- Ga4InAsSb4 [#8], neutral point defect As_i, 30-atom cell: HSE06 computed maximum bandgap in the neighbourhood of the Fermi energy 0.505 eV, computed E_gap (HOMO-LUMO) 0.000 eV
- orthorhombic AlAgO2, point defect Nb_Ag, 1 in 8: RS-DDH (remark: doubtful: the moment doesn't fit the electron count, so bands are partly filled on this k-mesh) computed maximum bandgap in the neighbourhood of the Fermi energy 1.817 eV, computed E_gap (HOMO-LUMO) 0.000 eV, net spin magnetic moment per cell 2.5 μ_B, largest local spin magnetic moment μ_spin 1.502 μ_B [observed: undoped AlAgO2 (Pna21): band gap = 2.95 eV (powder)]
- La2Ni2AsP [P-6m2], (11-20) surface, 8.1 Å film: GGA-PBEsol electronic density of states near the Fermi level (within about 0.2 eV) 0.324 states/eV per atom
- ZnPdMgBa [#160], point defect Cd_Mg, 1 in 8: GGA-PBEsol electronic density of states near the Fermi level (within about 0.4 eV) 0.545 states/eV per atom
- CuCo2Nb [#225], (110) face, 10.2 Å film: r²SCAN average nearest-neighbor distance 2.446 angstrom, slab thickness between the outermost nuclei 8.438 angstrom, minimum distance between any two atoms 2.395 angstrom
- Ga2TeSe [#12]: LDA electron effective mass 0.12 m0
- RhTa [#123], (101) face, 18.2 Å film: HSE06 computed bandgap 0.00 eV [observed: bulk RhTa (phase not stated): band gap = 0 eV (a metal, no gap)]
- Pb6SSe5 [#12]: LDA (remark: doubtful: it includes the strain energy of another functional's geometry) ΔH_f -0.54 eV/atom
- MgCs4As2 [#166]: evGW0@r2SCAN computed bandgap 1.43 eV
- Pd3Ba4 [#220], point defect Ni_Pd, 1 in 12: optPBE-vdW (remark: doubtful: it includes the strain energy of another functional's geometry) substitution energy 1.43 eV
- Ag2GeSTe2 [#36], (100) face, 19.5 Å film: HSE06 computed bandgap 1.03 eV
- BiKO2 [#15], (100) face, 9.6 Å film: HSE06 E_vac − E_CBM 2.71 eV
- PbTe [#194]: optB88-vdW (remark: doubtful: the gap is so narrow that the bands may be crossed or inverted) computed minimum direct energy gap 0.253 eV [observed: PbTe (rocksalt, Fm-3m): smallest direct gap = 0.32 eV (300 K)]
- Ag4Al5 [P-1], Pd substituting for Ag (site 1 of 2), 1 in 16: GGA-PBEsol electronic density of states near the Fermi level (within about 0.4 eV) 0.321 states/eV per atom
- GaIn7Se5S3, point defect Sn_In (site 1 of 7) in a sheet, 1 in 14: r2SCAN+D3(BJ)-ATM (remark: doubtful) electron work function 4.47 eV
- ZnMgSi2O6 [#15]: r2SCAN-L (remark: doubtful) directionally averaged hole effective mass (harmonic mean) 6.222 m0
- La2ScRh4P3 [P-4m2], neutral La interstitial, 30-atom cell: r2SCAN+D3(BJ) electronic density of states near the Fermi level (within about 0.4 eV) 0.568 states/eV per atom
- Ta3Li2N5 [#12], (110) face, 7.7 Å film: GGA-PBEsol electronic density of states near the Fermi level (within about 0.2 eV) 0.094 states/eV per atom
- FeCr4Nb5 [#123], (101) face, 12.0 Å film: GGA-PBEsol total magnetic moment per atom 0.29 μB/atom
- Ac2Li6AsP3 [#8]: r2SCAN+D3(BJ)-ATM ΔH_f -1.16 eV/atom
- RuCoSrGe2 [#119], neutral point defect V_Ge, 25-atom cell, from the pure elements: HSE06 (remark: doubtful: it includes the strain energy of another functional's geometry) formation enthalpy 3.50 eV
- purple plague (Al2Au), (311) face, 12.7 Å film: r²SCAN E_surf 1.64 J m-2
- WMoSn [I4/mmm], neutral W vacancy, 30-atom cell, from the pure elements: r²SCAN formation enthalpy 3.76 eV
- MnHgF6 [#12]: r2SCAN+D3(BJ) cell volume per atom 12.3 A^3/atom